compound & symmetry & system & experiment & method & remark & theoretical energy band gap [eV] \\
\hline
Hf2TiSe6 & C2/m, monoclinic & nanosheet, 2 layers thick & - & PBE+D3(BJ) & - & 0.00 \\
cubic Mg2Ge & - & - & band gap 0.57 eV (0 K, indirect) & HSE06@PBE & - & 0.53 \\
InGaS3 (11-20) & R3c, rhombohedral & 9.5 Å thick film & bulk InGaS3 (P61): band gap 2.73 eV (imaging spectroscopic ellipsometry) & HSE06@PBE & - & 2.01 \\
chalcopyrite MgSiP2 & - & - & band gap 2.03 eV (chalcopyrite) & HSE06@PBE & - & 1.93 \\
CaMg2Sb2 (0001) & P-3m1, trigonal & 22.4 Å thick film & - & GGA-PBE & - & 1.16 \\
ScInGaAlN4 & P2/m & - & - & HSE06 hybrid DFT & - & 3.09 \\
WAl5 (10-10) & P6322, hexagonal & 4.3 Å thick film & - & GGA-PBE & - & 0.00 \\
cubic AlP & - & - & band gap 2.42 eV (298 K) & HSE06@PBE & - & 2.34 \\
SnGeO4 (100) & Cmmm, orthorhombic & 12.9 Å thick film & - & HSE06@PBE & - & 2.35 \\
chalcopyrite CdGeAs2 & - & - & band gap 0.57 eV & revTPSS & - & 0.00 \\
CdCaAsCl & P-6m2, hexagonal & - & - & GGA-PBE & - & 0.00 \\
HfO2 & - & (100) film, about 8 Å thick, with Se for the outermost O & - & HSE06@PBE & - & 1.68 \\
zinc blende BAs (110) & - & 20.4 Å thick film & BAs (cubic, F-43m): band gap 2.1 eV (single crystal, (110) face, approximate, interior of cleaved surface, p-type, possible tip-induced band bending, scanning tunnelling spectroscopy) & HSE06 hybrid DFT & - & 1.04 \\
Ge3Si (10-10) & P63mc, hexagonal & hydrogen-terminated film, 7.0 Å thick & - & HSE06@PBE & - & 1.66 \\
Sb2SeTe2 & R3m, rhombohedral & nanosheet, 3 layers thick & bulk Sb2SeTe2 (alloy, R-3m): band gap 0.38 eV (4.2 K, infrared transmission) & DFT-LDA & doubtful: the gap is so narrow that the bands may be crossed or inverted & 0.13 \\
Cd4SSe3 (010) & Cm, monoclinic & 8.7 Å thick film & - & HSE06@PBE & - & 2.33 \\